ilmenite zinc metastannate by DFT (r2SCAN) → electron DOS mass 0.23 m_e, m*_DOS,h 12.23 m_e, smallest splitting between the lowest and next conduction bands near the conduction band minimum 3.98 eV, smallest principal value of the conduction-band effective mass tensor 0.23 m_e, heaviest principal electron mass 0.24 m_e, magnitude of the exchange splitting of the conduction band edge 0.00 eV
MnOs3 (space group P6_3/mmc) by DFT (r2SCAN) → max. atomic moment 2.69 μ_B, μ_0M_s 0.24 T, absolute spin polarisation at the Fermi level 37 %, energy by which FM order is favored over the best competing order 39 meV per magnetic atom
AsCV3 (space group Cmcm) by DFT (PBEsol) → average volume per atom 11.7 Å³/atom; vs experiment: volume 12.21 Å³/atom (diffraction)
(11-1)-oriented Nb2O6Sc surface (space group P2_1/c) by DFT (r2SCAN) → E_surf 0.73 J/m^2
BaCu3Ge2 (space group C2/m) by DFT (r2SCAN) → heat of formation -0.26 eV atom⁻¹
tetragonal cesium azide by HSE06, on the structure from r2SCAN, of the electrons alone, at long wavelengths → birefringence at the HSE06 level 0.175, refractive index n (HSE06) 1.588
Li2O6WZr (space group R3) by DFT (r2SCAN) → ρ 5.96 g/cm^3, decomposition energy ΔE_d (compound minus competing phases) 48 meV atom⁻¹, E_coh per atom 6.16 eV atom⁻¹
orthorhombic Ca2Si (space group Pnma) by r2SCAN+rVV10 with independent particles and HSE06's gap, where absorption reaches 1 per μm (remark: 0.44 eV above the gap) → optical absorption edge taken at α = 1 μm⁻¹ 1.11 eV